Formula & Space group & Case & measured & Functional & Remark & Average volume per atom [Å^3/atom] \\
\hline
Ba1 Sn2 Te3 & P$\bar{3}$m1, #164 & - & - & HSE06 & - & 36 \\
fluorite-type barium dibromide & Fm$\bar{3}$m, #225 & - & BaBr2 (Pnma): volume 33.90 Å³/atom (diffraction) & r2SCAN & - & 38 \\
Pb4 S1 Se2 Te1 & P2/m, #10 & - & - & PBEsol & - & 29 \\
zirconium orthogermanate & Pmn2$_{1}$, #31 & - & ZrGeO4 (I41/a): volume 10.41 Å³/atom (diffraction) & r2SCAN & - & 11 \\
Cd1 Se3 Zn2 & P3m1, #156 & at 4.5 gigapascals & - & PBEsol & - & 23 \\
Ca2 N4 Se1 Sr6 & R3m, #160 & - & - & PET-OMat-S (machine-learned potential) & - & 27 \\
F2 O6 P2 Ti1 & P$\bar{3}$m1, #164 & (0001) biaxial strain, ε = +1.5% & - & r²SCAN+D3(BJ) & - & 13 \\
Be1 Hg3 Se2 Te2 & Cmm2, #35 & - & - & PET-OMat-S (machine-learned potential) & - & 30 \\
TiPtAl2 & P4/mmm & - & - & PET-OMat-S (machine-learned potential) & - & 16 \\
F2 N2 Zn1 & C2/m, #12 & at 2 gigapascals & - & LDA & - & 12 \\
zinc blende indium monophosphide & F$\bar{4}$3m, #216 & (110) biaxial strain, ε = -0.75% & unstrained InP (F-43m): volume 25.03 Å³/atom (diffraction) & LDA & - & 25 \\
Bi1 Fe2 O8 Sb1 & Immm, #71 & - & - & HISS & not the ground state & 11 \\
B2CSe & I-42d & at 5 GPa & - & PBEsol & - & 9 \\
Ge4 Ni2 Ti1 Zr1 & P4mm, #99 & - & - & MACE-MPA-0 (machine-learned potential) & - & 16 \\
tetragonal platinous sulfide & - & - & volume 18.36 Å³/atom (diffraction) & r2SCAN & - & 19 \\
Cd1 S1 Se2 Te1 Zn3 & Amm2, #38 & - & - & SevenNet-0 (machine-learned potential) & - & 26 \\